* grattarolaite (Fe3PO7) (space group R3m): DFT-r2SCAN (remark: not the ground state) lattice constant a 8.043 Å, lattice constant c 6.903 Å; vs measured: a = 7.994, c = 6.855 Å (grattarolaite)
* Bi2In8Au, (100)-oriented slab, about 8 Å thick (on the ordered crystal's own axes): DFT-PBEsol work function 3.77 eV
* La4YAu5 (space group P4/mmm), (110) surface, 5.2 Å film: DFT-PBEsol surface energy 0.87 J/m²
* CoIrTi4 (space group P4/mmm, tetragonal): DFT-r2SCAN density of states within about 0.4 eV of the Fermi level 0.634 states/eV per atom, spin polarisation near the Fermi level 3.62 %, largest spin moment on one atom 1.113 μB
* NiRu2Y3 (space group P4/mmm, tetragonal): PET-OMat-S (machine-learned potential) volume 19.6 Å³ per atom
* CaScPt2Al (space group I-4m2), neutral Ca-on-Sc antisite, 45-atom cell: DFT-HSE06 density of states within about 0.4 eV of the Fermi level 0.419 states/eV per atom
* Pd2GeO6, neutral O vacancy (next to 1 Ge and 2 Pd) in a sheet, 27-atom cell: HISS (remark: doubtful) electron affinity 6.80 eV
* CaMnIrGe2 (space group I-4m2), (100) surface, 6.0 Å film: DFT-PBEsol surface energy 1.56 J/m²
* AuPdLaCa (110) (space group F-43m, cubic), 10.2 Å film: rMS-RPBEl work function 2.51 eV
* Zr4N4BrClI2 (space group Fmm2, orthorhombic): rev-vdW-DF2 energy of mixing from Zr2N2BrI and Zr2N2ClI in the Pmm2 structure 0.111 meV/atom
* AlFeCo2 (space group Fm-3m, cubic): r2SCAN+rVV10 density of states within about 0.4 eV of the Fermi level 0.363 states/eV per atom, spin polarisation near the Fermi level 0.83 %, largest spin moment on one atom 2.941 μB; vs measured: CoFe0.5Al0.5 (Pm-3m): ordered moment 2.68 μB (film, 10 nm, for Fe, 300 K, XMCD sum rules)
* Al2Mg2Se3Te2 (space group P-3m1, trigonal), freestanding sheet, 1 layer: rVV10 formation energy -0.84 eV per atom
* LiCu3 (space group R-3m): GAM volume 13.0 Å³ per atom
* IrLa2Ca (11-20) (space group R-3m, rhombohedral), 4.1 Å film: BEEF-vdW density of states within about 0.2 eV of the Fermi level 1.246 states/eV per atom
* Bi3TaLi12O16 (space group R3m, rhombohedral): DFT-PBEsol electron effective mass 0.61 electron masses
* RuNb7 (100) (space group I4/mmm, tetragonal), 4.6 Å film: DFT-r2SCAN work function 4.40 eV
* Pt2YBaP2 (space group P-3m1, trigonal): r2SCAN+D3(BJ)-ATM+SOC formation energy -1.37 eV per atom
* SrBa5S4O2 (space group C2/m, monoclinic): SevenNet-0 (machine-learned potential) elastic Debye temperature 255.5 K
* RuPdSrGe2 (100) (space group I-4m2, tetragonal), 8.4 Å film: DFT-r2SCAN density of states within about 0.2 eV of the Fermi level 0.424 states/eV per atom
* ZrSi2 (space group C2/c, monoclinic): HSE12s density of states within about 0.4 eV of the Fermi level 0.218 states/eV per atom
* Ga5Al3As6Sb2 (space group Pm), neutral Ga vacancy (site 2 of 5), 32-atom cell, from the pure elements: PET-OMAD-S (machine-learned potential) formation energy 2.68 eV
* Sn4Al4Au8SrBa3 (space group I4mm, tetragonal): MACE-MPA-0 (machine-learned potential) volume 24.9 Å³ per atom
* PtRh3 (110) (space group P4/mmm, tetragonal), 3.8 Å film: TASK (remark: doubtful) density of states within about 0.2 eV of the Fermi level 1.991 states/eV per atom
* Al2PdPt8 (001) (space group C2/m, monoclinic), 5.9 Å film: WC (remark: doubtful: it includes the strain energy of another functional's geometry) surface energy 2.21 J/m²